Simulation summary

r²SCAN-L run on Rh2CuAl9 (P-3m1, trigonal) finished: volume = 14.4 Å³ per atom
r²SCAN+D3(BJ) run on SrAl2S4 (I422), -0.8% biaxial strain in the (110) plane finished: volume = 22.9 Å³ per atom
PBEsol+SOC run on CuAu-type NbIr finished: volume = 15.6 Å³ per atom [lab value: volume 15.67 Å³/atom (diffraction)]
PBEsol run on Mg5STe4 (I-4m2, tetragonal) finished: volume = 30.8 Å³ per atom